Calculated properties

hexagonal NaBC [P6₃/mmc, #194] by SCAN => theoretical widest gap near the Fermi level 1.341 eV, theoretical gap between filled and empty levels 1.341 eV
monoclinic Ca₂ZrSnN₄ [P2/m, #10] by DFT-PBEsol => theoretical widest gap near the Fermi level 0.972 eV, theoretical gap between filled and empty levels 0.972 eV
SiO2 [Ibam] by DFT-HSE06 => theoretical widest gap near the Fermi level 7.621 eV, theoretical gap between filled and empty levels 7.621 eV [measured: SiO2 (phase not stated): band gap = 9.0 eV (300 K)]
trigonal MgHgZnS₃ [P3m1, #156], neutral interstitial zinc (Znᵢ), 48 atoms per supercell by HISS => theoretical widest gap near the Fermi level 1.784 eV, theoretical gap between filled and empty levels 1.784 eV
monoclinic In₂Ge₂O₇, selenium-on-germanium substitution (SeGe), substituted fraction x = 1/8 by rVV10 => theoretical widest gap near the Fermi level 1.218 eV, theoretical gap between filled and empty levels 1.218 eV [measured: undoped In2Ge2O7 (C2/m): band gap = 4.43 eV]
trigonal In₄GaAl₃N₈ [P3m1, #156], boron-on-aluminum substitution (BAl) (site 3 of 3), substituted fraction x = 1/9 by DFT (LDA) => theoretical widest gap near the Fermi level 0.558 eV, theoretical gap between filled and empty levels 0.558 eV
hexagonal BeLa₃AlS₇ [P6₃, #173], germanium-on-aluminum substitution (GeAl), substituted fraction x = 1/4 by HISS => theoretical widest gap near the Fermi level 1.719 eV, theoretical gap between filled and empty levels 0.876 eV, net spin moment of the cell 1 μB, largest spin moment on one atom 0.241 μB
Hf₂Pt₂S₃Se₅, arsenic-on-sulfur substitution (AsS) (site 1 of 3) in a sheet, substituted fraction x = 1/9 by HSEsol => theoretical widest gap near the Fermi level 1.059 eV, theoretical gap between filled and empty levels 1.059 eV, net spin moment of the cell 1 μB, largest spin moment on one atom 0.333 μB
Mg2C3 [Pnnm] by AM05 => theoretical widest gap near the Fermi level 1.610 eV, theoretical gap between filled and empty levels 1.610 eV
hexagonal CdO [P6₃mc, #186], neutral oxygen vacancy (VO) (site 1 of 2), 32 atoms per supercell by LC-ωPBE => theoretical widest gap near the Fermi level 5.259 eV, theoretical gap between filled and empty levels 5.259 eV [measured: undoped CdO (phase not stated): band gap = 0.84 eV (100 K, indirect, thermoreflectance)]
rhombohedral Mg₂ZrSnO₆ [R3, #146], neutral magnesium vacancy (VMg) (site 2 of 2), 40 atoms per supercell by DFT-HSE06 => theoretical widest gap near the Fermi level 4.395 eV, theoretical gap between filled and empty levels 0.576 eV, net spin moment of the cell 2 μB, largest spin moment on one atom 0.299 μB
tetragonal BeTl₂GeTe₄ [I4̄2m, #121], indium-on-beryllium substitution (InBe), substituted fraction x = 1/4 by DFT-HSE06 => theoretical widest gap near the Fermi level 0.756 eV, theoretical gap between filled and empty levels 0.000 eV
double perovskite Cs₂NaSbCl₆ [Fm3̄m, #225], neutral cesium vacancy (VCs), 30 atoms per supercell by r2SCAN+D4 => theoretical widest gap near the Fermi level 3.118 eV, theoretical gap between filled and empty levels 0.000 eV
orthorhombic B₃P₂As [Pmm2, #25], neutral arsenic on the boron site (AsB) (site 3 of 4), 24 atoms per supercell by GFN1-xTB (tight binding) (remark: doubtful: this method may have relaxed the cell to another structure than the given one) => theoretical widest gap near the Fermi level 0.631 eV, theoretical gap between filled and empty levels 0.631 eV
Cs4AuBr3 [Cmmm], neutral Au vacancy, 32-atom cell by SOGGA => theoretical widest gap near the Fermi level 2.873 eV, theoretical gap between filled and empty levels 0.239 eV
monoclinic BeSb₂ [C2/c, #15] by DFT-HSE06 => theoretical widest gap near the Fermi level 0.675 eV, theoretical gap between filled and empty levels 0.675 eV
bixbyite In2O3 [Ia-3] by optB88-vdW => theoretical widest gap near the Fermi level 1.131 eV, theoretical gap between filled and empty levels 1.131 eV [measured: band gap = 2.9 eV (bixbyite)]
wurtzite-stannite Ag₂ZnGeS₄, cadmium-on-zinc substitution (CdZn), substituted fraction x = 1/4 by DFT-PBEsol => theoretical widest gap near the Fermi level 0.609 eV, theoretical gap between filled and empty levels 0.609 eV [measured: undoped Ag2ZnGeS4 (phase not stated): band gap = 2.5 eV (powder)]
monoclinic Zn₄S₂SeTe [Pm, #6], -2.4% biaxial epitaxial strain on (001), i.e. {10-10} referred to the hexagonal parent cell by DFT-HSE06 => theoretical widest gap near the Fermi level 1.679 eV, theoretical gap between filled and empty levels 1.679 eV
tetragonal Al₂S₂Se [I4₁md, #109], neutral aluminum vacancy (VAl), 40 atoms per supercell by HSE12 => theoretical widest gap near the Fermi level 1.996 eV, theoretical gap between filled and empty levels 1.996 eV, net spin moment of the cell 1 μB, largest spin moment on one atom 0.341 μB
monoclinic Li₅CuO₄ [C2/m, #12], neutral lithium on the copper site (LiCu), 40 atoms per supercell by HISS (remark: doubtful) => theoretical widest gap near the Fermi level 2.790 eV
triclinic La₂W₂O₉ [P1̄, #2], sulfur-on-oxygen substitution (SO) (site 7 of 9), substituted fraction x = 1/18 by r2SCAN+D3(BJ)-ATM => theoretical widest gap near the Fermi level 2.939 eV, theoretical gap between filled and empty levels 2.939 eV
cubic ZnS, tantalum-on-zinc substitution (TaZn), substituted fraction x = 1/27 by DFT-r2SCAN (remark: doubtful: the moment doesn't fit the electron count, so bands are partly filled on this k-mesh) => theoretical widest gap near the Fermi level 1.639 eV, theoretical gap between filled and empty levels 0.000 eV [measured: undoped ZnS (zincblende, F-43m): band gap = 3.7 eV (300 K)]
Ga7Te10 [R32], Cu substituting for Ga (site 2 of 3), 1 in 14 by DFT-HSE06 => theoretical widest gap near the Fermi level 1.706 eV, theoretical gap between filled and empty levels 1.706 eV
rhombohedral BiAlO3 [R3c], Ta substituting for Bi, 1 in 8 by DFT-r2SCAN => theoretical widest gap near the Fermi level 3.020 eV, theoretical gap between filled and empty levels 0.000 eV
rhombohedral Sr₃GeN₃ [R3̄, #148], neutral strontium vacancy (VSr), 28 atoms per supercell by DFT-r2SCAN => theoretical widest gap near the Fermi level 0.260 eV, theoretical gap between filled and empty levels 0.260 eV
AlSb [F-43m] by HSE06+SOC => theoretical widest gap near the Fermi level 1.630 eV, theoretical gap between filled and empty levels 1.630 eV [measured: band gap = 1.62 eV (300 K)]
Ti2Ru3Sb2 [R3m] by r2SCAN+rVV10 => theoretical widest gap near the Fermi level 0.547 eV, theoretical gap between filled and empty levels 0.547 eV
monoclinic MnI₂O₆ [P2₁, #4] by DFT-HSE06 (remark: not the ground state) => theoretical widest gap near the Fermi level 3.293 eV, theoretical gap between filled and empty levels 3.293 eV, largest spin moment on one atom 4.572 μB [measured: ordered moment = 4.26 μB (for Mn, 1.6 K, neutron powder diffraction)]
monoclinic Rb₂SiS₃ [C2/m, #12] by DFT-HSE06 => theoretical widest gap near the Fermi level 3.929 eV, theoretical gap between filled and empty levels 3.929 eV
inverse perovskite Sr₃SnO, arsenic-on-tin substitution (AsSn), 25% As substitution by SOGGA11 => theoretical widest gap near the Fermi level 0.515 eV, theoretical gap between filled and empty levels 0.000 eV
zircon ScVO₄, indium-on-scandium substitution (In_Sc), substituted fraction x = 1/8 by DFT-PBEsol => theoretical widest gap near the Fermi level 2.664 eV, theoretical gap between filled and empty levels 2.664 eV [measured: undoped ScVO4 (I41/amd): optical gap = 3.49 eV (77 K, lowest band of the luminescence excitation spectrum)]